Simulation summary

indium gallium aluminum phosphide InGa2AlP4 (space group Cm), (0 1 0) surface, 4.0 Å thin film / PBE0@PBE / computed smallest direct gap: 3.544 eV
lithium zirconium molybdenum oxide Li2ZrMoO6 (space group R-3), (11-20) surface, 7.6 Å thin film / HSE06@PBE / computed smallest direct gap: 3.912 eV
MoSSe (space group P-3m1) / HSE06 hybrid DFT / computed smallest direct gap: 2.169 eV
zincblende silicon carbide (1 1 0) surface, film thickness: 4.6 Å, termination: H / HSE06@PBE / computed smallest direct gap: 3.870 eV [observed: bulk SiC (3C, F-43m): smallest direct gap = 6.0 eV (298 K)]
Li2O (space group Fm-3m), (110) surface, 13.1 Å film / HSE06@PBE / computed smallest direct gap: 4.860 eV
Zn2AsBr (space group R3m), (11-20) surface, 4.1 Å film / PBEsol+D3(BJ) / computed smallest direct gap: 2.822 eV
Li2NbBiO6 (space group R-3), (11-20) surface, 5.2 Å film / DFT (PBE) / computed smallest direct gap: 1.198 eV
Ge2N2O, slab model of the (110) surface, ~9 Å thick, outermost N replaced by As / HSEsol / computed smallest direct gap: 1.147 eV
zinc-blende InSb (space group F-43m), (110) surface, 7.0 Å film / r2SCAN meta-GGA / computed smallest direct gap: 1.035 eV [observed: bulk InSb (zincblende, F-43m): band gap = 0.17 eV (300 K)]
indium monoselenide (space group R3m) / r²SCAN+D4 / computed smallest direct gap: 0.734 eV [observed: smallest direct gap = 1.35 eV (rhombohedral)]
WMoTe4 (space group Pmma), sheet, 3 layers / rev-vdW-DF2 / computed smallest direct gap: 0.936 eV
LiAgCl2 (space group P4/mmm) / MS2 / computed smallest direct gap: 4.064 eV
Mg3ICl5 (space group P31m) / HSE06@PBE / computed smallest direct gap: 5.955 eV
beta-V2O5 (space group P21/m), sheet, 2 layers / HSEsol / computed smallest direct gap: 3.186 eV [observed: bulk V2O5 (Pmmn): smallest direct gap = 2.3 eV (powder, diffuse reflectance)]
SnSi3 (space group R3m), (11-20) surface, 4.0 Å film, hydrogen-capped / HSE06@PBE / computed smallest direct gap: 2.721 eV
In2SbCl (space group P-6m2) / rev-vdW-DF2 (remark: doubtful: the gap is so narrow that the bands may be crossed or inverted) / computed smallest direct gap: 0.444 eV
Pb4S3Se (space group R-3m) / DFT (PBE) / computed smallest direct gap: 0.477 eV
GeSc2SeTe3 (0 1 0) surface (space group Imm2), 8.8 Å thin film / revPBE / computed smallest direct gap: 0.805 eV
lautite (CuAsS) (space group Pnma), (100) surface, 16.8 Å film / r2SCAN meta-GGA (remark: doubtful: the gap is so narrow that the bands may be crossed or inverted) / computed smallest direct gap: 0.383 eV
Ga2In2P3As (11-20) surface (space group R3m), 10.2 Å thin film / HSE06 hybrid DFT / computed smallest direct gap: 1.808 eV
As2O3 (space group P21/c) / PBE+D3(BJ) / computed smallest direct gap: 3.425 eV [observed: As2O3 (monoclinic, P21/c): band gap = 4.0 eV]
rocksalt barium sulphide (1 1 0) surface (space group Fm-3m), 9.1 Å thin film / HSE06 hybrid DFT / computed smallest direct gap: 3.089 eV [observed: bulk BaS (NaCl structure, Fm-3m): smallest direct gap = 3.94 eV (2 K, at X)]
lead tin sulfide Pb2SnS3 (space group P2_1/m), (0 1 0) surface, 4.2 Å thin film / HSE06@PBE / computed smallest direct gap: 2.338 eV
potassium tin arsenide KSnAs (space group P6_3mc), (10-10) surface, 3.6 Å thin film / HSE06 hybrid DFT / computed smallest direct gap: 1.340 eV
ZnSrPF, slab model of the (100) surface, ~8 Å thick, outermost Zn replaced by Cd / HSE06@PBE / computed smallest direct gap: 1.091 eV
c-boron arsenide (1 1 0) surface, 10.1 Å thin film / HSE06@PBE / computed smallest direct gap: 2.441 eV [observed: bulk BAs (zinc blende, F-43m): smallest direct gap = 4.12 eV (300 K, spectroscopic ellipsometry)]
scandium gallium nitride Sc2GaN3 (space group I4/mmm), (0 0 1) surface, 19.7 Å thin film / PW91 / computed smallest direct gap: 0.281 eV
indium gallium nitride In2GaN3 (space group Cmc2_1), (1 0 0) surface, 15.6 Å thin film / PBE0@PBE / computed smallest direct gap: 1.832 eV
1T-platinum diselenide, free-standing 2D crystal, 2 monolayers / r²SCAN+rVV10 / computed smallest direct gap: 0.935 eV
wurtzite GaSb (space group P63mc), (11-20) surface, 10.8 Å film / DFT-LDA / computed smallest direct gap: 0.918 eV [observed: GaSb (P63mc): band gap = 0.84 eV (nanostructure, monochromated valence EELS onset)]
gallium aluminum phosphide GaAl2P3 (space group P3m1) / HSE06@PBE / computed smallest direct gap: 2.980 eV
SnGe2SeTe2 (space group Cm), (010) surface, 6.3 Å film / HSE06@PBE / computed smallest direct gap: 1.065 eV